{"compound": "MnCoPt3Ni3", "space_group": "P4mm", "method": "r2SCAN", "net moment [μB per atom]": 1.14}
{"compound": "MgCo4O5", "space_group": "I-4", "method": "rigid-ion Morse (force field)", "shear modulus (Hill average) [GPa]": 32.38, "Young's modulus (Hill average) [GPa]": 89.04, "elastic constant C11 [GPa]": 152.4, "elastic constant C12 [GPa]": 93.05, "elastic constant C13 [GPa]": 110.5, "elastic constant C33 [GPa]": 134.9}
{"compound": "Cs3RbCl4", "space_group": "Cmmm", "system": "+2% uniaxial strain along [010], other dimensions held", "method": "PET-OMat-S (machine-learned potential)", "energy relative to the unstrained cell [meV/atom]": 1.463, "uniaxial stress, positive in tension [GPa]": 0.645}
{"compound": "GeBi2Te4", "system": "two-dimensional crystal", "method": "PBE", "electron affinity [eV]": 4.24}
{"compound": "Cs3ZnBr5", "space_group": "I4/mcm", "system": "-1.5% biaxial strain in the (001) plane", "method": "PBEsol", "theoretical smallest direct gap [eV]": 3.730}
{"compound": "CaCl2 (calcium chloride)", "space_group": "R-3m", "method": "LDA", "remark": "doubtful: it relaxed to a cell whose proportions differ from the given one's by over 8%", "volume [Å³ per atom]": 24.8, "observed": "CaCl2 (Pnnm): volume 28.09 Å³/atom (diffraction)"}
{"compound": "MgZnO2", "space_group": "R3m", "system": "-1.2% biaxial strain in the (0001) plane", "method": "RPBE", "volume [Å³ per atom]": 12.5}
{"compound": "CoPd", "space_group": "Pm-3m", "method": "CHGNet 0.3.0 (machine-learned potential)", "remark": "doubtful: the cell is unstable against strain in DFT", "elastic constant C11 [GPa]": 169.7, "elastic constant C12 [GPa]": 175.2, "elastic constant C44 [GPa]": 53.34}
{"compound": "KMgAs", "space_group": "P4/nmm", "system": "on the lattice of KMgSb", "method": "r2SCAN", "remark": "without LO-TO splitting", "top optical phonon [cm⁻¹]": 268}
{"compound": "ScHg2SbO6", "space_group": "Fm-3m", "method": "PBEsol", "volume [Å³ per atom]": 12.7}
{"compound": "InBP2", "space_group": "P-4m2", "method": "r2SCAN", "remark": "without LO-TO splitting", "top optical phonon [cm⁻¹]": 645}
{"compound": "Hf2GeSiO8", "space_group": "I-4m2", "system": "+1.5% shear strain between [110] and [001]", "method": "PBEsol", "theoretical band gap [eV]": 4.79}
{"compound": "Mg2ZnO3", "space_group": "Immm", "method": "MACE-MPA-0 (machine-learned potential)", "volume [Å³ per atom]": 9.8}
{"compound": "RuRh", "space_group": "C2/m", "method": "PET-MAD-S 1.6 (machine-learned potential)", "volume [Å³ per atom]": 13.6}
{"compound": "CdZn4SSe4", "space_group": "Imm2", "method": "PBE", "hole mass (harmonic mean over directions) [m_e]": 0.232}
{"compound": "Al2TaNbSe8", "space_group": "C2/m", "method": "SevenNet-0 (machine-learned potential)", "bulk modulus [GPa]": 46}
{"compound": "Pb5Ga3", "space_group": "Pmmm", "method": "PBEsol", "remark": "doubtful", "lattice constant b [Å]": 4.289}
{"compound": "ScCu2", "space_group": "P6/mmm", "system": "at 3 GPa", "method": "PBEsol", "density of states within about 0.2 eV of the Fermi level [states/eV per atom]": 0.726, "mean Fermi velocity [10⁵ m/s]": 4.493}
{"compound": "cubic barium titanium oxide", "system": "-0.8% biaxial strain in the (001) plane", "method": "LDA", "mean electron mass [electron masses]": 0.53, "observed": "BaTiO3 (P4mm): electron mass 6.5 m_e (n-type)"}
{"compound": "Mg3Cd2O5", "space_group": "Immm", "method": "MACE-MPA-0 (machine-learned potential)", "energy of formation [eV per atom]": -2.10}
{"compound": "Sr2TiNbO6", "space_group": "I4/m", "system": "+1% uniaxial strain along [100]", "method": "r2SCAN", "density of states within about 0.2 eV of the Fermi level [states/eV per atom]": 0.219, "energy relative to the unstrained cell [meV/atom]": 0.854, "uniaxial stress, positive in tension [GPa]": 2.389}
{"compound": "MgZn3S2Se2", "space_group": "P3m1", "system": "-1.5% uniaxial strain along [0001]", "method": "HSE06", "theoretical band gap [eV]": 2.64}
{"compound": "Ti2Hf3Nb2C7", "space_group": "Imm2", "system": "at 5 GPa", "method": "PBEsol", "longest distance from Ti to its first shell of neighbours [Å]": 2.228, "change in volume [%]": -1.740}
{"compound": "Li2Ta2O3Te3", "space_group": "R3", "method": "PBEsol", "density [g/cm³]": 7.279, "mean distance to the nearest neighbour [Å]": 2.257, "lattice constant a [Å]": 5.983, "lattice constant c [Å]": 17.80, "mean distance from the Ta site to its 3 nearest neighbours [Å]": 1.990}
{"compound": "ScPO4 (scandium orthophosphate)", "space_group": "I-4", "system": "+0.8% biaxial strain in the (001) plane", "method": "PBE", "volume [Å³ per atom]": 22.1, "observed": "unstrained ScPO4 (I41/amd): volume 10.50 Å³/atom (diffraction)"}
{"compound": "Li3SbTe4", "space_group": "Fmm2", "method": "PBE", "volume [Å³ per atom]": 32.8}
{"compound": "TiTaO4", "space_group": "Pmn21", "system": "+2% biaxial strain in the (100) plane", "method": "LAK", "density of states within about 0.4 eV of the Fermi level [states/eV per atom]": 0.391, "spin polarisation near the Fermi level [%]": 57.48, "largest spin moment on one atom [μB]": 0.487}
{"compound": "Pb3STe2", "space_group": "P-3m1", "method": "r2SCAN", "volume [Å³ per atom]": 31.9}
{"compound": "rutile-type silicon dioxide", "method": "PBE", "volume [Å³ per atom]": 8.1, "observed": "volume 7.77 Å³/atom (diffraction)"}
{"compound": "Mn6SnGeC2", "space_group": "P4/mmm", "system": "-1.5% biaxial strain in the (001) plane", "method": "PBEsol", "density of states within about 0.2 eV of the Fermi level [states/eV per atom]": 0.699, "spin polarisation near the Fermi level [%]": -38.87, "largest spin moment on one atom [μB]": 1.044, "energy relative to the unstrained cell [meV/atom]": 8.872, "mean in-plane stress, positive in tension [GPa]": -9.013}
{"compound": "Ga2S2Te", "space_group": "I41md", "method": "PBE", "static permittivity": 9.2}
{"compound": "CdZnSe2", "space_group": "P3m1", "system": "at 4 GPa", "method": "r2SCAN", "volume [Å³ per atom]": 24.2}